Computed values

Compound, Symmetry, Method, Remark, Result, measured
C20H8F12N2O8Ru2, P-1, HSE, -, theoretical direct band gap 1.72 eV, -
orthorhombic Ag5(PO4)F2, Amm2, HSE, -, theoretical direct band gap 1.89 eV; theoretical band gap in the presence of spin-orbit coupling 1.48 eV, -
trigonal KNaPtH6, P312, HSE, -, theoretical direct band gap 5.32 eV; theoretical band gap in the presence of spin-orbit coupling 4.74 eV; theoretical Eg^dir (with SOC) 5.28 eV, -
BaCuVS3, Cmcm, HSE, -, theoretical direct band gap 0.97 eV, -
Tl2UTe3, C2/m, HSE, -, theoretical direct band gap 0.98 eV, -
CrVS4, P-6m2, HSE, -, theoretical direct band gap 0.86 eV, -
orthorhombic Ba3GeO, Imma, HSE, -, theoretical direct band gap 0.31 eV; theoretical band gap in the presence of spin-orbit coupling 0.30 eV; theoretical Eg^dir (with SOC) 0.30 eV, "Ba3GeO (Pnma): optical gap = 0.58 eV (at an unstated temperature, by diffuse reflectance, on a polycrystal); Ba3GeO (orthorhombic inverse perovskite, Pnma): band gap = 0.58 eV (ceramic, 300 K, diffuse reflectance)"
monoclinic CeHCl5, C2/c, HSE, -, theoretical direct band gap 2.91 eV; theoretical band gap in the presence of spin-orbit coupling 2.80 eV; theoretical Eg^dir (with SOC) 2.80 eV, -
trigonal Na2Ti(PO4)2, P-3, r²SCAN, -, theoretical direct band gap 3.41 eV, -
monoclinic DySnF7, P2_1, HSE, 4f levels left out, theoretical direct band gap 7.45 eV; theoretical band gap in the presence of spin-orbit coupling 7.45 eV; theoretical Eg^dir (with SOC) 7.45 eV, -
triclinic CuC3N3H4Br, P-1, HSE, -, theoretical direct band gap 3.94 eV; theoretical band gap in the presence of spin-orbit coupling 3.87 eV, -
BaAs, P-6m2, HSE, -, theoretical direct band gap 1.44 eV; theoretical band gap in the presence of spin-orbit coupling 0.88 eV, -
low-temperature monoclinic barium bismuthate, P2_1/c, GW (G0W0@r2SCAN), -, theoretical direct band gap 1.84 eV; Z(VBM) 0.73; quasiparticle renormalization factor Z at the CBM 0.75; theoretical band gap in the presence of spin-orbit coupling 0.68 eV; theoretical Eg^dir (with SOC) 1.78 eV, -
triclinic Bi3B7O12, P-1, HSE, -, theoretical direct band gap 1.32 eV; theoretical band gap in the presence of spin-orbit coupling 0.49 eV; theoretical Eg^dir (with SOC) 0.50 eV, -
rhombohedral BaHgO2, R-3m, HSE, -, theoretical direct band gap 4.01 eV; theoretical band gap in the presence of spin-orbit coupling 3.94 eV; theoretical Eg^dir (with SOC) 3.94 eV, -
orthorhombic BaY2GeN4, Cmcm, HSE, -, theoretical direct band gap 1.91 eV; theoretical band gap in the presence of spin-orbit coupling 1.85 eV, -